{"formula": "2H-CuO2Y", "xc": "DFT-PBEsol", "G_Hill [GPa]": 34.96, "VRH Young's modulus [GPa]": 96.10, "elastic stiffness c11 [GPa]": 189.0, "elastic stiffness c12 [GPa]": 68.51, "elastic stiffness c13 [GPa]": 94.77}
{"formula": "ordered PbSe0.5Te0.5", "sg": "#59", "xc": "DFT-HSE06", "calculated minimum direct band gap [eV]": 0.879, "experiment": "PbSe0.5Te0.5 (alloy, Fm-3m): band gap = 0.3 eV (300 K, optical gap)"}
{"formula": "Ag4Au2NaRbS4", "sg": "#12", "xc": "DFT-r2SCAN", "directionally averaged hole effective mass (harmonic mean) [mₑ]": 0.554, "maximum phonon frequency at Γ (simulation cell) [cm-1]": 351.5}
{"formula": "CaCd2Al2Se6", "sg": "P1", "case": "on the lattice of CaMg2Al2Se6", "xc": "DFT-HSE06", "calculated energy band gap [eV]": 2.65}
{"formula": "AsGaInN", "sg": "#31", "case": "(001) in-plane biaxial strain of -2%", "xc": "DFT-HSE06", "electronic DOS in a window of about ±0.2 eV centered on the Fermi energy [states/eV per atom]": 0.011, "strain energy [meV/atom]": 6.547, "average of the two in-plane principal stresses (tension taken as positive) [GPa]": -2.867}
{"formula": "MgScSe2", "sg": "#123", "xc": "DFT-PBEsol", "cell parameter a [angstrom]": 3.826, "unit-cell parameter c [angstrom]": 5.480, "crystal density [g cm⁻³]": 4.704, "avg. NN distance r_NN [angstrom]": 2.705}
{"formula": "ordered NbAs0.25P0.75", "sg": "#8", "xc": "DFT-HSE06", "electronic DOS in a window of about ±0.4 eV centered on the Fermi energy [states/eV per atom]": 0.152}
{"formula": "Mg5S4Te", "sg": "I-4m2", "case": "+1% biaxial strain in the (001) plane", "xc": "SG4", "lowest optical phonon frequency at Γ (imaginary shown as negative) [cm-1]": 46.96, "mean clamped-ion dielectric constant": 4.585, "n_avg (long-wavelength limit, mean over directions)": 2.141, "refractive index difference n_e − n_o": -0.002}
{"formula": "AuPtRhZr", "sg": "#47", "xc": "DFT (LDA)", "lowest optical phonon frequency at Γ (imaginary shown as negative) [cm-1]": 110.0}
{"formula": "CdS3TeZn3", "sg": "#156", "case": "uniaxially strained by +1.5% along [1-100]", "xc": "PET-MAD-S 1.6 (machine-learned potential)", "remark": "without LO-TO splitting", "highest Γ-point phonon frequency [cm-1]": 330}
{"formula": "Se6Sn2Zr", "sg": "#12", "xc": "DFT-r2SCAN", "calculated minimum direct band gap [eV]": 0.632}
{"formula": "ordered Ge0.625Sn0.375", "sg": "#160", "xc": "DFT-HSE06", "volume per atom [Å^3/atom]": 27.4}
{"formula": "Rh2SiZn", "sg": "#123", "xc": "MACE-MPA-0 (machine-learned potential)", "bulk modulus K [GPa]": 190}
{"formula": "AsGeMgO8Sb", "sg": "#8", "xc": "DFT-PBEsol", "volume per atom [Å^3/atom]": 11.9}
{"formula": "AlLu", "sg": "#221", "xc": "PET-OMAD-S (machine-learned potential)", "bulk modulus K [GPa]": 73}
{"formula": "W4Ru", "sg": "I4/m", "xc": "PBEsol+DMFT", "calculated energy band gap [eV]": 0.00}